First-principles data

PBEsol predicts that Sc$_6$S$_2$OSe$_6$ in Imm2 (-1.2% equibiaxial strain in (001)) has a computed lowest direct bandgap of 2.192 eV.
rVV10 gives C4MnNO5 in C2/c a computed lowest direct bandgap of 2.277 eV.
HSEsol gives Sn$_2$HfSe$_5$S in Cm (fixed Sn$_2$PtSe$_5$S cell) a computed lowest direct bandgap of 1.245 eV.
M06 gives InSeS in P2$_1$/c a computed lowest direct bandgap of 2.973 eV.
HSE06+D3 predicts that tetragonal urea (CH$_4$N$_2$O) (at 2 GPa) has a computed lowest direct bandgap of 6.841 eV and a directionally averaged hole effective mass (harmonic mean) of 4.495 m₀. In experiments on CH4N2O (P-421m) at ambient pressure, the optical gap is 6.18 eV (optical data).
HSE12 predicts that In7AlSb8 in Amm2 has a computed lowest direct bandgap of 0.732 eV.
HSE06 predicts that Cu$_2$CdSiSe$_2$Te$_2$ in Fmm2 (-0.75% equibiaxial strain in (100)) has a computed lowest direct bandgap of 1.215 eV, an E$_{strain}$ of 1.000 meV per atom and an average of the two in-plane principal stresses (tension taken as positive) of -0.807 GPa.
MGGAC predicts that LiNbFeSn in F$\bar{4}$3m (+0.5% equibiaxial strain in (001)) has a computed lowest direct bandgap of 1.441 eV.
BLYP predicts that RuIn3 in P42/mnm (+1.5% biaxial strain in the (110) plane) has a computed lowest direct bandgap of 0.414 eV.
PBEsol predicts that ordered Cd$_{0.2}$Hg$_{0.4}$Zn$_{0.4}$S in R3m (fixed CdHg$_2$Zn$_2$Se$_5$ cell) (remark: doubtful: the gap is so narrow that the bands may be crossed or inverted) has a computed lowest direct bandgap of 0.054 eV.
r2SCAN+D3(BJ) predicts that AgNCO in Cmcm (at 8 GPa) has a computed lowest direct bandgap of 2.069 eV.
PBEsol predicts that ordered Sc$_{0.2}$Al$_{0.8}$N in Immm (-3.6% equibiaxial strain in (001)) has a computed lowest direct bandgap of 1.379 eV. Experimentally, Sc0.2Al0.8N (wurtzite, P63mc) has a band gap of 5.4 eV (film, optical absorption).
PBEsol gives Cs2KHfOF5 in I4mm a computed lowest direct bandgap of 4.757 eV.
HSE06+D3 gives CS2 in R-3c (at 1 GPa) a computed lowest direct bandgap of 3.920 eV.
PBEsol predicts that BaYAgTe$_3$ in Cmcm has a computed lowest direct bandgap of 0.907 eV.
HSE12 gives B1 CaO ((110) in-plane biaxial strain of -3.6%, no out-of-plane cell relaxation) a computed lowest direct bandgap of 6.102 eV, a directionally averaged hole effective mass (harmonic mean) of 0.826 m₀, an E$_{strain}$ of 35.13 meV per atom and an average of the two in-plane principal stresses (tension taken as positive) of -12.35 GPa. When unstrained CaO (NaCl structure, Fm-3m) is measured, the smallest direct gap is 6.88 eV (2 K, at X).
HSE06 predicts that α-UH₂O₄ (+3% biaxial (100) strain at constant perpendicular cell length) has a computed lowest direct bandgap of 4.001 eV and a directionally averaged hole effective mass (harmonic mean) of 1.326 m₀.
MS-B86bl predicts that Na$_2$TiF$_6$ in P$\bar{3}$1m (fixed Na$_2$ZrF$_6$ cell) has a computed lowest direct bandgap of 5.161 eV.
HISS gives CBr$_4$N$_2$S$_3$ in Pna2$_1$ (at 1 GPa) a computed lowest direct bandgap of 2.522 eV.
r2SCANh predicts that Cd₂HgBeTe₄ in Cm has a computed lowest direct bandgap of 1.479 eV.
optB88-vdW gives CdZrO$_3$ in Pnma (fixed CaZrO$_3$ cell) a computed lowest direct bandgap of 2.566 eV.
MN15 predicts that Sn$_6$H$_{18}$F$_2$N$_2$Pd in C2/m (at 1.5 GPa) has a computed lowest direct bandgap of 5.240 eV.
HSE06 gives MgZn6Se5Te2 in R3m (-0.8% biaxial strain in the (0001) plane) a computed lowest direct bandgap of 1.233 eV.
DD-RSH-CAM gives alpha-KrF$_2$ (at 0.5 GPa) a computed lowest direct bandgap of 8.985 eV.